First-principles data

When the (110) facet of Cr-In compound Cr$_{2}$In (No. 139) (6.4-Å-thick slab) is calculated with DFT-LDA, the work function φ is 4.84 eV.

When Na2ThF6(10-10) surface (P-62m) (5.2 Å thick) is calculated with r²SCAN, the nearest-neighbor distance averaged over all atoms is 2.246 Å, the geometric slab thickness excluding atomic radii is 3.627 Å and the closest atom–atom distance is 2.155 Å.

When the platinum palladium germanide PtPdGe$_{2}$ (No. 11) is calculated with PET-OMat-S (machine-learned potential), the formation energy is -0.47 eV per atom.

We ran SevenNet-0 (machine-learned potential) on the orthorhombic V$_{2}$O$_{5}$ (010) surface (No. 59) (11.5-Å-thick slab) and found that its specific surface energy is 0.55 J/m^2.

When substitutional Zn on the Ga site ($\mathrm{Zn_{Ga}}$) (site 1 of 2) in ordered Ga$_{0.5}$Al$_{0.5}$N (No. 8) (1 of 8 replaced) is calculated with GGA-PBEsol (remark: doubtful), the net μ$_{spin}$ per cell is 0.025 μ_B and the largest local magnetic moment (spin contribution) is 0.004 μ_B.

When a film, in (110) orientation, of Ru-Ir compound RuIr (t$_{film}$ ≈ 8 Å, surface ∥ parent {100}_cubic, outermost Ir → Ni) is calculated with DFT-LDA, the N(E) within ~0.2 eV of E$_{F}$ is 1.429 states/eV per atom.

When the neutral Sb self-interstitial ($\mathrm{Sb_{i}}$) in BiSb$_{3}$Te$_{6}$ (No. 8) (30-site supercell) is calculated with r²SCAN, the N(E) within ~0.4 eV of E$_{F}$ is 0.243 states/eV per atom.

We ran r2SCAN+SOC on the (100) surface of β-tin-type InSb (I-4m2) (5.8 Å film) and found that its work function φ is 4.47 eV. In experiments on InSb (F-43m), the work function is 4.77 eV (300 K, photoelectric emission).

We ran SevenNet-0 (machine-learned potential) on In (No. 225) and found that its volume per atom is 27.7 Å^3/atom. As measured, In (I4/mmm) has a volume of 26.02 Å³/atom (diffraction).

When a neutral vacancy on the Ca sublattice ($\mathrm{V_{Ca}}$) in calcium aluminum silicide CaAl$_{2}$Si$_{2}$ (No. 164) (+1% biaxial (0001) strain, 30-atom supercell, elemental reference states) is calculated with GGA-PBEsol (remark: doubtful: it includes the strain energy of another functional's geometry), the energy of formation is 3.75 eV.

When the PdTeSe (11$\bar{2}$0) surface (No. 156) (7.9-Å-thick slab) is calculated with r2SCAN+rVV10, the work function φ is 4.77 eV.

When the ordered Sn$_{0.5}$Ge$_{0.5}$Se$_{0.5}$Te$_{0.5}$ (11$\bar{2}$0) surface (No. 160) (8.5-Å-thick slab) is calculated with HSE, the ionization energy is 5.04 eV.

When ordered W$_{0.5}$Mo$_{0.5}$Se$_{2}$ (No. 59) is calculated with PET-MAD-S 1.6 (machine-learned potential) (remark: doubtful: it includes the strain energy of another functional's geometry), the formation energy is -0.66 eV per atom.

When the neutral Al self-interstitial ($\mathrm{Al_{i}}$) in hcp Al (No. 194) (relative to the pure elements, supercell of 48 atoms) is calculated with PET-MAD-S 1.6 (machine-learned potential), the energy of formation is 2.83 eV.

When an isolated sheet of α-GaGeTe (2-layer slab) is calculated with PBE+D3(BJ), the cleavage energy E$_{cl}$ is 0.33 J/m^2.

We ran SevenNet-l3i5 (machine-learned potential) on the sodium nitride Na$_{3}$N (No. 191) and found that its volume per atom is 20.7 Å^3/atom. In the lab, Na3N (Pm-3m) shows a volume of 26.37 Å³/atom (293 K, diffraction).